[DFT (LDA)] rhombohedral MgZnO2 (R3m, #160), +1.6% biaxial strain in the (0001) plane, other dimensions held: calculated smallest direct gap = 1.499 eV [experimental value: MgZnO2 (alloy, P63mc): band gap 4.5 eV (film)]
[DFT-PBEsol] rhombohedral GeBiTe2 (R-3m, #166), P2/m order with 50% unlike pairs: volume = 28 Å³/atom
[PBEsol+U] GeSiO4 (P21/c): volume = 9 Å³/atom
[MACE-MPA-0+D3(BJ) (machine-learned potential)] marcasite-type RuP2, +1% uniaxial strain along [100]: volume = 14 Å³/atom [experimental value: unstrained RuP2 (Pnnm): volume 14.42 Å³/atom (diffraction)]
[SevenNet-0+D3(BJ) (machine-learned potential)] hexagonal MoSSe (P-6m2, #187), +6.75% shear strain between [11-20] and [1-100]: lowest optical phonon at the zone centre (negative if imaginary) = 17.76 cm⁻¹
[rev-vdW-DF2] trigonal PbSi2C2Sn (P3m1, #156), -1.2% uniaxial strain along [0001]: lattice constant a = 3.162 Å, lattice constant c = 22.89 Å, density = 6.804 g/cm³, mean distance to the nearest neighbour = 2.123 Å, shortest distance from Sn to its first shell of neighbours = 2.257 Å, longest distance from Sn to its first shell of neighbours = 2.332 Å
[rev-vdW-DF2] hieratite (K2SiF6): electron effective mass = 0.56 m_e
[DFT-PBE] Cr3NiO6 (R3) (remark: not the ground state): volume = 10 Å³/atom
[rigid-ion Morse (force field)] orthorhombic Mg4Zn3O7 (Imm2, #44): lowest optical phonon at the zone centre (negative if imaginary) = 114.6 cm⁻¹
[Tersoff (force field)] zinc-blende GaAs (F-43m), -1% biaxial strain in the (110) plane: energy relative to the unstrained cell = 1.915 meV/atom, mean in-plane stress, positive in tension = -1.351 GPa
[LAK] orthorhombic SnGeSi2O8 (Cmm2, #35), -1% biaxial strain in the (001) plane: volume = 9 Å³/atom
[AM05] ilmenite NiTiO3 (R-3): magnetic moment = 0.4 μB/atom [experimental value: saturation moment per atom 0.446 μB (in a saturating field, 1.5 K, pulsed-field magnetisation)]
[DFT-r2SCAN] hexagonal NaMg14Nb (P-6m2, #187), +3% biaxial strain in the (11-20) plane: density of states within about 0.4 eV of the Fermi level = 0.517 states/eV per atom
[PET-OMat-S (machine-learned potential)] CoAl4 (I4/m), +0.8% uniaxial strain along [001]: volume = 14 Å³/atom
[PET-OMAD-S (machine-learned potential)] tetragonal NbW2 (I4/mmm, #139): bulk modulus = 242 GPa
[DFT-PBEsol] orthorhombic SiO2 (Ima2, #46), +1.5% biaxial strain in the (001) plane, other dimensions held: electron effective mass = 0.60 m_e [experimental value: SiO2 (amorphous): electron mass 0.5 m_e (film, tunnelling effective mass, thermally grown thin oxide, Fowler-Nordheim tunnelling)]
[SevenNet-0+D3(BJ) (machine-learned potential)] tetragonal HfZr3Se8 (I-42m, #121): formation energy = -1.2 eV/atom
[DFT-PBE] PbS, 2D form: electron affinity = 2.8 eV
[DFT-PBEsol] L12 Fe3Pt (remark: without LO-TO splitting): highest zone-center phonon = 287 cm-1
[PBEsol0] tetragonal BaPbTi2O6 (P4/mmm, #123): calculated smallest direct gap = 3.877 eV
[PET-OMAD-S (machine-learned potential)] tetragonal HgBa2Ca2Zn3O8 (P4/mmm, #123), -0.8% uniaxial strain along [100]: volume = 15 Å³/atom
[LDA (VWN)] tetragonal KNaSe (P4/nmm, #129): electron effective mass = 0.26 m_e
[DFT (LDA)] hexagonal CdS: bulk modulus = 64 GPa [experimental value: bulk modulus 61.4 GPa (hexagonal, single crystal, 293 K, Reuss value from single-crystal elastic constants)]
[DFT (LDA)] monoclinic PtAs2 (C2/c, #15), on the lattice of NiAs2: mean distance to the nearest neighbour = 2.297 Å, mean distance from the Pt site to its 4 nearest neighbours = 2.303 Å
[DFT (LDA)] tetragonal Ba2TiSnO6 (P4/mmm, #123), +1.5% uniaxial strain along [100]: electron effective mass = 0.63 m_e
[rSCAN] SrAl2Si2 (P-3m1): volume = 23 Å³/atom
[PET-OMat-S (machine-learned potential)] Cu3Au-type Pd3Sn: shear modulus (Hill average) = 56.24 GPa, Young's modulus (Hill average) = 149.5 GPa, elastic constant C11 = 200.1 GPa, elastic constant C12 = 118.6 GPa, elastic constant C44 = 69.79 GPa, Poisson's ratio (Hill average) = 0.329
[B3LYP] rutile TiO2 (P42/mnm): calculated smallest direct gap = 3.591 eV [experimental value: smallest direct gap 3.2 eV (rutile)]
[DFT-PBE] orthorhombic InGaTe2 (I222, #23), +1% biaxial strain in the (010) plane: volume = 31 Å³/atom
[DFT-PBE] tetragonal PbTiO3 (P4mm), -2.4% biaxial strain in the (100) plane: volume = 14 Å³/atom [experimental value: unstrained PbTiO3 (P4mm): volume 12.66 Å³/atom (90 K, diffraction)]
[DFT (LDA)] tetragonal FeCoB2 (I-4m2, #119): magnetic moment = 0.3 μB/atom
[r2SCAN+D3(BJ)] 1T-TiSe2 (P-3m1), +2% biaxial strain in the (0001) plane: lattice constant a = 3.606 Å, lattice constant c = 5.938 Å, density = 5.111 g/cm³, mean distance to the nearest neighbour = 2.561 Å, shortest distance from Ti to its first shell of neighbours = 2.561 Å, longest distance from Ti to its first shell of neighbours = 2.561 Å [experimental value: unstrained TiSe2 (P-3m1): a = 3.536, c = 6.021 Å (powder X-ray diffraction); unstrained TiSe2 (hexagonal, P-3m1): density 5.26 g/cm³]